DFT results

YLuO$_{3}$ (P3m1), +2.4% (0001) biaxial strain by DFT-PBE → mean atomic volume 13.5 Å^3/atom
In$_{2}$O$_{3}$ (Pbcn) by MACE-MPA-0 (machine-learned potential) → polycrystalline shear modulus in the Voigt-Reuss-Hill approximation 66.88 GPa, VRH Young's modulus 175.6 GPa; vs lab value: In2O3 (phase not stated): Young's modulus = 160.03 GPa (film, 298 K, crystallised by plasma bombardment at -800 V bias, on glass, 30 nm indentation depth, nanoindentation)
GeSi$_{5}$N$_{8}$ (Pm), -1.5% (100) biaxial strain by GFN1-xTB (tight binding) → mean atomic volume 11.4 Å^3/atom
Fe$_{2}$PtPdNi$_{4}$ (Amm2) by DFT-PBEsol → maximum first-shell bond length around iron 2.675 angstrom
GaS, isolated sheet by PBE+D3 → hole effective mass (harmonic mean over directions) 2.664 m0
Fe$_{7}$Ni (P-6m2), ε_[0001] = -2%, uniaxial by EAM (force field) → energy difference ΔE with respect to the unstrained lattice 1.313 meV/atom, applied uniaxial stress (σ > 0 for tension) -1.908 GPa
PtS$_{2}$, isolated sheet, +1% in-plane biaxial strain by DFT-r2SCAN (remark: doubtful: the k-points may have missed a band edge, or a crossing of bands) → electron effective mass m* 0.38 m0
FePtNi$_{2}$ (Pmm2) by optB86b-vdW (remark: doubtful: it includes the strain energy of another functional's geometry) → E$_{f}$ -0.12 eV/atom
Cd$_{5}$SnO$_{6}$, isolated sheet by DFT-r2SCAN → hole effective mass (harmonic mean over directions) 3.843 m0
Co$_{3}$PdSi$_{4}$ (R3), -1% (10-10) biaxial strain by WC → D(E) averaged from about 0.2 eV below to about 0.2 eV above E$_{F}$ 0.417 states/eV per atom, energy difference ΔE with respect to the unstrained lattice 2.513 meV/atom, direction-averaged in-plane stress σ$_{ip}$ (positive for tension) -3.736 GPa
Sr$_{3}$Co$_{2}$O$_{5}$ (Immm) by PBE+U → maximum local spin moment 2.550 μB
Mg3Se2S (Cmc21), +1% biaxial strain in the (010) plane by HSE06@PBE → calculated direct gap E$_{g}$,dir 3.795 eV
InAlSb$_{2}$ (R3m) by vdW-DF → lowest zone-center optical phonon frequency (negative if imaginary) 40.61 cm⁻¹
Pd$_{4}$VSi (Pmmn) by DFT-PBE (remark: not the ground state) → calculated bandgap energy 0.00 eV
SrCaF4 (R-3m), +3% biaxial strain in the (0001) plane by DFT-PBEsol → mean atomic volume 15.1 Å^3/atom
TiCuAl$_{4}$ (Amm2) by DFT-PBE → calculated bandgap energy 0.00 eV
CoZn (P-6m2), +0.75% biaxial strain in the (0001) plane by DFT-PBEsol → D(E) averaged from about 0.2 eV below to about 0.2 eV above E$_{F}$ 1.145 states/eV per atom, avg. Fermi velocity v$_{F}$ 2.547 10⁵ m/s, spin polarisation near the Fermi level -61.82 %, maximum local spin moment 1.306 μB, energy difference ΔE with respect to the unstrained lattice 0.994 meV/atom, direction-averaged in-plane stress σ$_{ip}$ (positive for tension) 2.275 GPa
GaAlSb2 (P-4m2) by LAK → calculated bandgap energy 1.01 eV
ZrTiN$_{2}$ (P3m1), +1% (0001) biaxial strain by DFT (LDA) → ε$_{⊥}$ (normal to the (0001) plane) -0.879 %
Ta$_{2}$O$_{5}$ (Pmm2) by HSE06@PBE → calculated bandgap energy 3.88 eV; vs lab value: Ta2O5 (Amm2): band gap = 4.0 eV (powder, diffuse reflectance)
rock-salt TaC (Fm-3m), +1.5% biaxial strain in the (110) plane by DFT-PBEsol → calculated bandgap energy 0.00 eV
InGa$_{3}$O$_{6}$ (R3), +1.2% (0001) biaxial strain by DFT-PBEsol → cell parameter a 5.197 angstrom, unit cell dimension c 13.57 angstrom, density 6.593 g/cm³, mean distance to the closest neighbouring atom 1.968 angstrom, d$_{min}$(Ga–first shell) 1.941 angstrom, maximum first-shell bond length around gallium 2.114 angstrom
CaCoSi$_{2}$O$_{6}$ pyroxene by DFT-r2SCAN → net spin moment 0.30 μ_B/atom
W$_{4}$Se$_{5}$Te$_{3}$ (Cm), +3.6% shear deformation between [100] and [010] by DFT-PBE (remark: doubtful) → electron effective mass m* 0.43 m0